Calculated properties

revPBE gives TiV<sub>3</sub>O<sub>8</sub> (P2/m, no. 10) ((001)-plane biaxial strain: -0.75%) a net magnetic moment of 0.25 μB per atom.
DFT-PBE gives BiFeS3 (R3m) (remark: doubtful) a net magnetic moment of 0.54 μB per atom.
DFT (LDA) predicts that Cr<sub>2</sub>PBr<sub>2</sub>I (Pmm2, no. 25) (spins antiparallel between neighbouring (010) planes) has a net magnetic moment of 0.07 μB per atom.
DFT-PBE gives CdCoO2 (Pmc21) (spins alternating (001) planes) a net magnetic moment of 0.00 μB per atom.
DFT-PBE predicts that LaFeTe<sub>3</sub> (Pm-3m, no. 221) has a net magnetic moment of 0.56 μB per atom.
DFT-PBE gives MnFeAs (P-62m, no. 189) ((10-10)-plane biaxial strain: +3%) a net magnetic moment of 1.49 μB per atom.
DFT-PBE predicts that LaScMn<sub>2</sub>O<sub>6</sub> (P-3m1, no. 164) (using the LuScMn<sub>2</sub>O<sub>6</sub> cell parameters) has a net magnetic moment of 0.79 μB per atom.
DFT-PBE gives MnFePtNi (Pmmm, no. 47) ((010)-plane biaxial strain: +2.4%) a net magnetic moment of 1.77 μB per atom.
DFT-PBEsol gives a nanosheet of vanadium diselenide a net magnetic moment of 0.31 μB per atom.
revPBE gives DyTiSi (P4/nmm, no. 129) a net magnetic moment of 1.68 μB per atom.
DFT (LDA) predicts that V<sub>2</sub>SeTe<sub>3</sub> (P3m1, no. 156) (using the Mo<sub>2</sub>SeTe<sub>3</sub> cell parameters) has a net magnetic moment of 0.28 μB per atom.
DFT (LDA) gives FeZn<sub>13</sub> (C2/m, no. 12) (+2% (001) biaxial strain, out-of-plane dimension fixed) a net magnetic moment of 0.04 μB per atom.
DFT (r2SCAN) gives B35 iron germanide a net magnetic moment of 1.15 μB per atom. When FeGe (P213) is measured, the net moment is 0.5 μB/atom (on a bulk sample).
AM05 gives VSnO<sub>4</sub> (Cmmm, no. 65) a net magnetic moment of 0.17 μB per atom.
DFT (r2SCAN) gives L12 MnPt<sub>3</sub> (12 GPa) a net magnetic moment of 1.14 μB per atom. As measured, MnPt3 (Cu3Au type, Pm-3m) at ambient pressure has a saturation moment per atom of 1.01 μB (0 K, ordered state).
hybrid DFT (HSE06) gives BaTi<sub>2</sub>HfO<sub>6</sub> (R32, no. 155) a net magnetic moment of 0.20 μB per atom.